Calculated properties

crystal  space group  case  method  remark  result  measured
La4As2SbBi  P2/m, no. 10  -  PET-OMAD-S (machine-learned potential)  -  VRH shear modulus G 21.44 GPa; E_Hill 57.05 GPa; polycrystalline Poisson's ratio ν (Hill average) 0.331; polycrystalline P-wave velocity 3.539 km s⁻¹; isotropic aggregate VS 1.780 km s⁻¹; θD^el 187.6 K  -
Al5In2P3As4  R3m, no. 160  at 2 GPa  EV93  -  me* 0.38 m₀  -
MnSe (manganese(II) selenide)  R-3m, no. 166  -  DFT (LDA)  -  volume 18.1 Å3/atom  MnSe (P63mc): volume = 24.70 Å³/atom (diffraction)
Sc4AsTeSe3  P1, no. 1  ordered P1 structure  PET-OMAD-S (machine-learned potential)  -  K0 60 GPa  -
HgAg2GeO4  C2, no. 5  -  DFT-PBEsol  -  calculated band-gap energy 0.00 eV  -
sulvanite-type Cu3NbTe4  -  -  DFT-PBEsol  -  volume 25.2 Å3/atom  -
Ga2TeSe  Ima2  -  MACE-MPA-0 (machine-learned potential)  -  volume 27.4 Å3/atom  -
SrBa4O5  I4/m, no. 87  -  DFT-HSE06  -  a 8.631 Å; c-axis length 5.462 Å; mass density 5.852 g cm⁻³; average nearest-neighbor distance ⟨dNN⟩ 2.661 Å  -
SrCaFeN2  C2/m  -2.25% uniaxial strain along [100]  MS2  -  magnetic moment per atom 0.00 μ_B/atom  -
Ca3SiO  Imma, no. 74  -  HSEsol  -  calculated band-gap energy 0.55 eV  band gap = 0.87 eV (powder, diffuse reflectance)
MoHf6Si  Pm-3, no. 200  -  PET-OMAD-S (machine-learned potential)  -  E_f -0.11 eV per atom  -
Sn3MoSe8  P-3m1, no. 164  -  rev-vdW-DF2  -  mass density 6.066 g cm⁻³; average nearest-neighbor distance ⟨dNN⟩ 2.692 Å; a 3.751 Å; c-axis length 24.35 Å; avg. NN distance at the Mo site (6 neighbors) 2.624 Å  -
SnAuZr  P63mc, no. 186  -  DFT-r2SCAN  -  E_f -0.49 eV per atom  -
CoCdCsH6  P312, no. 149  at 6 GPa  DFT-HSE06  -  a 4.617 Å; c-axis length 5.874 Å; mass density 4.751 g cm⁻³; average nearest-neighbor distance ⟨dNN⟩ 1.696 Å; shortest bond length from H to its first coordination sphere 1.518 Å; distance from H to its farthest first-shell neighbor 1.518 Å  -
PbBa2S3  P-3m1, no. 164  -  PBEsol+D3(BJ)  without LO-TO splitting  highest optical phonon frequency at Γ 247 cm-1  -
Al2SnC  R-3m, no. 166  -  DFT-r2SCAN  -  mass density 4.748 g cm⁻³; average nearest-neighbor distance ⟨dNN⟩ 2.239 Å; a 3.191 Å; c-axis length 21.98 Å; avg. NN distance at the Sn site (2 neighbors) 2.653 Å  -
Ga2CuPtSr  P4/nmm, no. 129  -  DFT-r2SCAN  -  E_f -0.65 eV per atom  -
Cu9Zn2Ge  P4/mmm  -  DFT-PBEsol  -  volume 11.9 Å3/atom  -
CSi4  Imm2  +1.5% biaxial strain in the (001) plane  DFT-r2SCAN  -  distance from C to its farthest first-shell neighbor 2.046 Å; perpendicular strain ε⊥ along the (001) normal -1.064 %  -
Ag3K3SbAs  R3m, no. 160  at 3 GPa  DFT-HSE06  -  calculated minimum vertical band gap 1.656 eV; median photon energy hν for optical transitions 3.691 eV  -
HgCd3S4  R3m  on the lattice of HgZn3S4  DFT-PBEsol  -  me* 0.09 m₀  -
Ir2CoPdSi2  P3m1  -2% biaxial strain in the (0001) plane  DFT-HSE06  -  magnetic moment per atom 0.33 μ_B/atom  -
K3OsS4  I4/mmm  on the lattice of Rb3OsS4  DFT-HSE06  doubtful  calculated band-gap energy 0.22 eV  -
Ga2GeSe5  Cmcm, no. 63  -  r²SCAN+D3(BJ)  -  calculated band-gap energy 0.00 eV  -
SrCaAuN  Cmcm  -  SevenNet-l3i5 (machine-learned potential)  -  E_f -0.78 eV per atom  -
Co8Fe  I4/mmm, no. 139  uniaxial strain ∥ [100]: -2%  DFT-PBEsol  -  volume 10.4 Å3/atom  -
Sc5SeS4  Immm, no. 71  uniaxial strain ∥ [100]: -1.5%  PET-OMAD-S (machine-learned potential)  -  volume 17.5 Å3/atom  -
InAuS2  P42/m, no. 84  -  DFT (LDA)  doubtful: it relaxed to a cell whose proportions differ from the given one's by over 8%  min. optical phonon freq. at Γ (imag. as negative) 38.35 cm-1  -
YAu2Sn2  P4/nmm  -  DFT-PBEsol  -  volume 23.0 Å3/atom  -
CdHgS2  Pna21  +1.5% biaxial strain in the (001) plane, other dimensions held  Stillinger-Weber (force field)  -  strain energy 5.267 meV/atom; average in-plane stress (tensile positive) 2.198 GPa  -
TlKCl4  I41/a, no. 88  -  PET-MAD-S 1.6 (machine-learned potential)  -  volume 30.8 Å3/atom  volume = 30.33 Å³/atom (diffraction)
MAX-phase niobium gallium carbide  -  -  DFT-r2SCAN  -  volume 14.4 Å3/atom  -